Computed values

Compound & Symmetry & Case & Method & Result & experiment \\
\hline
Al$_2$AgBaGe & P4/nmm, tetragonal & - & r2SCAN+rVV10 & magnetic moment per atom 0.00 μB per atom & - \\
Ir$_3$Fe & P6$_3$/mmc, hexagonal & - & DFT (r2SCAN) & largest local moment 3.17 μB; μ_0M_s 0.00 T; magnitude of the spin polarization at the Fermi level 0.0 %; E(lowest non-FM order) − E(FM) -68 meV per magnetic atom & - \\
Li2MnSeS & I212121 & - & DFT (r2SCAN) & maximum altermagnetic spin splitting 0.32 eV; avg. altermagnetic splitting ΔE$_{avg}$ 0.055 eV; stabilization energy of the best altermagnetic state over the best non-altermagnetic state 23.5 meV per magnetic atom & - \\
low-temperature 4H-strontium manganese trioxide & - & - & DFT-PBEsol & volume per atom 11.3 A^3/atom & SrMnO3 (P63/mmc): volume 11.64 Å³/atom (diffraction) \\
CsCl-type MgLa & - & spin polarization neglected & DFT (r2SCAN) & shear modulus of elasticity 21 GPa; E 53 GPa & - \\
VP$_2$O$_7$ & P2$_1$, monoclinic & - & r2SCAN+U & theoretical density 2.97 g/cc & - \\
RhOs$_2$Pa$_3$P$_3$ & P3m1, trigonal & wavelength: 633, thickness: 10 & r2SCAN, for the best-conducting or the mean polarisation & ħω_p of the lowest plasmon (most conductive polarisation or polarisation average) 17.47 eV & - \\
lead(II) selenide & P4/nmm, tetragonal & - & DFT-PBE & volume per atom 30.2 A^3/atom & PbSe (Fm-3m): volume 28.71 Å³/atom (diffraction) \\